Computed values

When Zn3Ga in P-1 is calculated with GGA-PBEsol, the electronic density of states near the Fermi level (within about 0.4 eV) is 0.269 states/eV per atom and the maximum zone-centre phonon frequency ω_max of the modelled cell is 223.0 cm^-1.
When NiFeLa₂O₆ in R3̄ is calculated with r²SCAN (remark: doubtful), the volume per atom is 11.7 Å3/atom.
When HgF₂ in Pnma (+2% uniaxial strain along [100]) is calculated with r²SCAN, the volume per atom is 13.0 Å3/atom. In experiments on unstrained HgF2 (Fm-3m), the volume is 14.17 Å³/atom (diffraction).
We ran MACE-MPA-0 (machine-learned potential) on SnMg₆O₈ in Fm3̄m and found that its E_f is -2.57 eV/atom.
We ran SG4 on InScS₂ in R3m (-2.4% biaxial strain in the (0001) plane) and found that its volume per atom is 20.6 Å3/atom.
When Cs2HgSnS4 in C2 is calculated with TPSSh, the calculated Eg (direct) is 2.729 eV.
When In₃CuSb₂Te₂ in P4̄m2 (-3% uniaxial strain along [100]) is calculated with GGA-PBEsol, the elastic strain energy is 5.033 meV/atom and the uniaxial stress σ (positive in tension) is -1.693 GPa.
We ran r²SCAN on AgBiF4 in I41/amd and found that its E_f is -2.12 eV/atom.